Simulation summary

monoclinic AlNbO4 (space group #12) was studied in DFT-r2SCAN, where its modulus of rigidity (G) equals 82 GPa and its elastic modulus equals 216 GPa.

Ta3SiN4 (space group #221) was studied in DFT-r2SCAN, where its modulus of rigidity (G) equals 86 GPa and its elastic modulus equals 236 GPa.

Within r2SCAN+rVV10, BaCdPF (space group #129) is found to have a modulus of rigidity (G) of 31 GPa and an elastic modulus of 79 GPa.

Within DFT-r2SCAN, Hf3Rh2In3 (space group #189) is found to have a modulus of rigidity (G) of 63 GPa and an elastic modulus of 164 GPa.

ScTiSb (space group #129) was studied in DFT-r2SCAN, where its modulus of rigidity (G) equals 48 GPa and its elastic modulus equals 123 GPa.

Ca2Sn3O8 (space group #12) was studied in DFT-r2SCAN, where its modulus of rigidity (G) equals 51 GPa and its elastic modulus equals 135 GPa.

NiVTe2 (space group #164) was studied in DFT-r2SCAN, where its modulus of rigidity (G) equals 30 GPa and its elastic modulus equals 77 GPa.

Within DFT-r2SCAN, MoAlGe (space group P3212) is found to have a modulus of rigidity (G) of 121 GPa and an elastic modulus of 296 GPa.

thortveitite (Sc2Si2O7) was studied in DFT-r2SCAN, where its modulus of rigidity (G) equals 78 GPa and its elastic modulus equals 204 GPa. Experimentally, it has a Young's modulus of 229 GPa (beta (type C), ceramic, 300 K, nanoindentation).

Within DFT-r2SCAN, gurimite (Ba3V2O8) is found to have a modulus of rigidity (G) of 35 GPa and an elastic modulus of 92 GPa.

Sr2LaAu6 (space group #191) was studied in DFT-r2SCAN, where its modulus of rigidity (G) equals 17 GPa and its elastic modulus equals 47 GPa.

TiMoP (space group #189) was studied in DFT-r2SCAN, where its modulus of rigidity (G) equals 119 GPa and its elastic modulus equals 302 GPa.